First-principles data

r²SCAN+D3(BJ) predicts that Ga3B3N4As2 (space group Amm2) has a DOS within ~0.4 eV of EF of 0.149 states/eV per atom.

LDA+U gives VO2 (space group Fm-3m) a V/N of 8.6 Å3/atom. Experiment gives VO2 (P21/c) a volume of 9.84 Å³/atom (diffraction).

PBEsol predicts that scotlandite (PbSO3) (sheared by +2.4% between the [010] and [100] axes) has a computed smallest direct gap of 3.256 eV.

rev-vdW-DF2 gives ordered Ga0.625Al0.375Se0.875S0.125 (space group P3m1) a direction-averaged hole mass mh (harmonic mean) of 0.343 m_0.

HSE12 gives Pd2AuAgSn4 (space group P-3m1) (+0.5% [0001] uniaxial strain) a computed band gap Eg of 0.00 eV.

LDA gives CO2 (space group R-3c) a V/N of 12.4 Å3/atom. Experimentally, CO2 (Pa-3) has a volume of 14.82 Å³/atom (150 K, diffraction).

HSE06 predicts that NbFeSb (space group P6_3mc) (cell parameters taken from HfFeSb) has a computed band gap Eg of 0.29 eV. Experimentally, unstrained NbFeSb (F-43m) has a band gap of 0.41 eV (room-temperature FTIR reflectance).

MACE-MPA-0+D3(BJ) (machine-learned potential) gives Li2PtH6 (space group Fm-3m) (-2% uniaxial strain along [110]) a V/N of 8.0 Å3/atom.